compound	symmetry	case	functional	atomic volume [A^3/atom]	measured
rocksalt TiN	Fm-3m	-	LDA	9.1	volume 9.49 Å³/atom (diffraction)
LiSbTe2	Fd-3m	-	PBEsol	27.3	-
Bi1 O4 Se2 Y3	Amm2	(010) plane strained biaxially by +0.5%	PBEsol	17.5	-
Eu1 O2 Sr1	P2/m	[001] axis strained uniaxially by +3.6%	r2SCAN	17.0	-
Hf1 Si4 Ta1 W2	Pmmm	-	PBEsol	15.2	-
Nb2CSi	Pmmn	at 3 GPa	PBEsol	13.7	-
Ba1 Cu1 O2	Cmcm	-	r2SCAN	16.5	-
Ti2CrN3	Immm	-	PBEsol	9.0	-
Ga2YBN4	Cm	-	PBEsol	11.3	-
O8 Si3 Ti1	P3	-	LDA	17.4	-
Mo1 Nb1 W2	Cmm2	-	PBEsol	16.0	-
ordered GeSe0.5Te0.5	R-3m	-	PET-OMat-S (machine-learned potential)	24.9	-
Hf1 O8 Sn3	C222	(001) plane strained biaxially by -0.75%	SevenNet-0+D3(BJ) (machine-learned potential)	13.9	-
As8 B5 Sb3	Pm	-	r2SCAN	21.0	-
ordered Mg0.4Zn0.6O	I-4m2	-	rigid-ion Morse (force field)	11.8	-
C1 N2 Nb2 Ta1	C2	-	PET-MAD-S 1.6 (machine-learned potential)	11.1	-